DFT results

According to PET-OMat-S (machine-learned potential), TaMoCo2 (Cmmm) (+2.4% shear strain between [001] and [100]) has a lowest Γ-point phonon frequency excluding acoustic modes (imaginary reported as negative) of 63.20 cm^-1. At the SevenNet-l3i5+D3(BJ) (machine-learned potential) level, In4Te2SeS (P3m1) shows a V/N of 31.9 Å³ per atom. At the HSE06 level, KScCd2F8 (Cm) shows a computed VBM–CBM gap of 5.66 eV. According to PBE, ScGe2TaO6 (Fm-3m) (at 1.5 GPa) has a computed VBM–CBM gap of 1.61 eV. At the r2SCAN+rVV10 level, CdTiO2S (P4/mmm) shows a DOS near EF (about ±0.2 eV) of 0.098 states/eV per atom. At the RPBE+D3 level, a sheet of CuF2 (+2.4% biaxial strain in its plane) shows a magnetic moment per atom of 0.33 μB per atom. According to PBEsol, ordered Hf0.5Zr0.5MoSi (Pmc21) has a V/N of 16.3 Å³ per atom. According to PBEsol, In4Ga2P3Sb3 (Cm) (-0.8% biaxial strain in the (001) plane) has a V/N of 27.4 Å³ per atom. At the EAM (force field) level, PtAgCu2 (R-3m) (+0.8% uniaxial strain along [0001]) shows a V/N of 13.9 Å³ per atom. At the PBE+D3(BJ) level, SnZrS2Se2 (P2/m) shows a lowest Γ-point phonon frequency excluding acoustic modes (imaginary reported as negative) of 37.04 cm^-1. In experiments on unstrained TiO2 (P42/mnm), the volume is 10.40 Å³/atom (diffraction). According to PBE, rutile TiO2 (P42/mnm) (-0.8% uniaxial strain along [001]) has a V/N of 10.7 Å³ per atom. According to MACE-MPA-0 (machine-learned potential), MnFeNi6 (Fm-3m) has a longitudinal acoustic velocity (polycrystalline average) of 6.403 km/s, a polycrystalline shear wave velocity of 3.496 km/s and a Debye temperature derived from elastic moduli of 517.7 K. According to SevenNet-l3i5 (machine-learned potential), HfTiO4 (P-4m2) has a V/N of 10.7 Å³ per atom. According to PBE, NbSiCSn (Pmm2) has a DOS near EF (about ±0.2 eV) of 0.620 states/eV per atom and an average Fermi velocity of 3.378 10⁵ m/s. At the PBE level, CrMoN2 (Cc) (remark: doubtful) shows an a of 5.597 angstrom, a unit-cell edge length b of 9.778 angstrom, a unit-cell parameter c of 5.404 angstrom, a ρ of 7.904 g/cm³, a mean NN distance of 2.042 angstrom and a β angle of the conventional unit cell of 90.05 °. According to PBEsol, AgTaP2 (R-3m) has a DOS near EF (about ±0.2 eV) of 0.342 states/eV per atom and an average Fermi velocity of 4.047 10⁵ m/s.